{"compound": "Ga₂Se₅", "space_group": "#12", "method": "HSE06 with independent particles, at long wavelengths", "long-wave birefringence by independent particles on HSE06's bands": 0.851, "long-wave refractive index by independent particles on HSE06's bands": 2.89}
{"compound": "F₆NiV", "space_group": "#148", "method": "HSE06 with independent particles, at long wavelengths", "long-wave birefringence by independent particles on HSE06's bands": 0.033, "long-wave refractive index by independent particles on HSE06's bands": 1.64}
{"compound": "Al₂FeLi₃O₆", "space_group": "#12", "method": "HSE06 with independent particles, at long wavelengths", "long-wave birefringence by independent particles on HSE06's bands": 0.079, "long-wave refractive index by independent particles on HSE06's bands": 1.80}
{"compound": "double perovskite Cs₂F₆NaSc", "method": "HSE06 with independent particles, at long wavelengths", "long-wave birefringence by independent particles on HSE06's bands": 0.000, "long-wave refractive index by independent particles on HSE06's bands": 1.51}
{"compound": "Ag2BeSiS4", "space_group": "I-4", "method": "HSE06 with independent particles, at long wavelengths", "long-wave birefringence by independent particles on HSE06's bands": 0.073, "long-wave refractive index by independent particles on HSE06's bands": 2.34}
{"compound": "2H-copper(I) aluminate", "space_group": "#194", "method": "HSE06 with independent particles, at long wavelengths", "long-wave birefringence by independent particles on HSE06's bands": 0.232, "long-wave refractive index by independent particles on HSE06's bands": 2.06}
{"compound": "BiFMnSr", "space_group": "#129", "method": "HSE06 with independent particles, at long wavelengths", "long-wave birefringence by independent particles on HSE06's bands": 0.232, "long-wave refractive index by independent particles on HSE06's bands": 2.82}
{"compound": "ε-Bi2O3", "space_group": "Pccn", "method": "HSE06 with independent particles, at long wavelengths", "long-wave birefringence by independent particles on HSE06's bands": 0.108, "long-wave refractive index by independent particles on HSE06's bands": 2.18, "expt.": "Bi2O3 (monoclinic, P21/c): refractive index 2.45 (at 589 nm, only one index listed)"}
{"compound": "Ca2TmNbO6", "space_group": "Imm2", "method": "HSE06 with independent particles, at long wavelengths", "long-wave birefringence by independent particles on HSE06's bands": 0.016, "long-wave refractive index by independent particles on HSE06's bands": 1.92}
{"compound": "CuRbS₄Sm₂", "space_group": "#63", "method": "HSE06 with independent particles, at long wavelengths", "long-wave birefringence by independent particles on HSE06's bands": 0.101, "long-wave refractive index by independent particles on HSE06's bands": 2.32}
{"compound": "AsFMnSr", "space_group": "#129", "method": "HSE06 with independent particles, at long wavelengths", "long-wave birefringence by independent particles on HSE06's bands": 0.238, "long-wave refractive index by independent particles on HSE06's bands": 2.52}
{"compound": "Tl2VF5", "space_group": "P4/mmm", "method": "HSE06 with independent particles, at long wavelengths", "long-wave birefringence by independent particles on HSE06's bands": 0.010, "long-wave refractive index by independent particles on HSE06's bands": 1.68}
{"compound": "MnS₆Ti₂", "space_group": "#164", "method": "HSE06 with independent particles, at long wavelengths", "long-wave birefringence by independent particles on HSE06's bands": 0.787, "long-wave refractive index by independent particles on HSE06's bands": 3.35}
{"compound": "zinc blende ZnTe", "method": "HSE06 with independent particles, at long wavelengths", "long-wave birefringence by independent particles on HSE06's bands": 0.000, "long-wave refractive index by independent particles on HSE06's bands": 2.64, "expt.": "refractive index 3.1 (single crystal, at 590 nm)"}
{"compound": "FMnPSr", "space_group": "#129", "method": "HSE06 with independent particles, at long wavelengths", "long-wave birefringence by independent particles on HSE06's bands": 0.273, "long-wave refractive index by independent particles on HSE06's bands": 2.47}
{"compound": "Cs2CrO4", "space_group": "Pnma", "method": "HSE06 with independent particles, at long wavelengths", "long-wave birefringence by independent particles on HSE06's bands": 0.009, "long-wave refractive index by independent particles on HSE06's bands": 1.81, "expt.": "refractive index 1.762 (powder, at 589 nm, greatest principal value, grain immersion in white light)"}
{"compound": "MgCr2Se4", "space_group": "Fd-3m", "method": "HSE06 with independent particles, at long wavelengths", "long-wave birefringence by independent particles on HSE06's bands": 0.000, "long-wave refractive index by independent particles on HSE06's bands": 2.74}
{"compound": "CuNbO₃", "space_group": "#12", "method": "HSE06 with independent particles, at long wavelengths", "long-wave birefringence by independent particles on HSE06's bands": 0.134, "long-wave refractive index by independent particles on HSE06's bands": 2.17}